First-principles data

formula  space group  case  functional  remark  calculated band gap [eV]  expt.
Ba2SiGeO6  P21  -  PBEsol  -  4.0  -
Al3NPAs  P3m1, No. 156  +1% biaxial strain parallel to (11-20)  HSE12  -  0.4  -
Mg4Au3Ga  P4/mmm  -  HSE06  -  0.0  -
LiSrN  P42/mmc, No. 131  -  evGW0@r2SCAN  -  1.0  -
YSc2C2  P-3m1, No. 164  -  r2SCAN  -  0.0  -
Te2Se  P63mc, No. 186  +3% [1-100] uniaxial strain, lateral dimensions fixed  evGW0@PBEsol  -  0.5  -
Hf2MoAg  Fm-3m, No. 225  -  HSE06  -  0.0  -
CsLuSSe  R3m, No. 160  -  BLYP  -  2.1  -
BaSi2  P4332, No. 212  -  TASK  -  0.5  BaSi2 (phase not stated): band gap = 1.3 eV (indirect, approximate)
cubic perovskite BaMoO3  Pm-3m, No. 221  -1% [001] uniaxial strain  HSE06  -  0.0  -
Sr2Ag  Pnnm  at 1 GPa  r2SCAN+SOC  -  0.0  -
HfNiBi  F-43m, No. 216  +1.5% biaxial strain parallel to (110)  PBEsol  -  0.0  -
CaV2O6  C2/m, No. 12  -0.5% [001] uniaxial strain  rev-vdW-DF2  -  2.7  -
RbPtO6I  P312, No. 149  -  HSE06  -  3.8  -
TlNaAg2Se2  P-3m1, No. 164  at the lattice parameters of KNaAg2Se2  TPSSh  -  0.5  -
wurtzite InAs  P63mc, No. 186  +1% [11-20] uniaxial strain  HSE06  -  0.4  InAs (wurtzite, P63mc): band gap = 0.48 eV (nanostructure, 10 K, polarized photocurrent spectroscopy)
AgHg2InS4  Cm, No. 8  -  PBEsol+D3(BJ)  -  0.0  -
Sb2CrO2Te3  I4/mmm, No. 139  -  HSE06  -  0.0  -
SnSO  P21212, No. 18  at the lattice parameters of PbSO  HSE06  doubtful  0.2  -
PbTe  P63/mmc, No. 194  -  HSE06  -  0.4  PbTe (rock salt, Fm-3m): band gap = 0.19 eV (4 K, earlier experiment)
ZB GaAs  -  -  HSE06  -  1.3  band gap = 1.43 eV (sphalerite, at Γ)
ScAlN2  P4/mmm  at 4.5 GPa  vdW-DF3-opt1  -  0.6  -
Ti2VSn  P4/mmm, No. 123  -  r2SCAN  -  0.0  -
delafossite AgInO2  R-3m, No. 166  -  LDA (VWN)  -  0.2  band gap = 2.05 eV (3-layer polytype, powder, diffuse reflectance)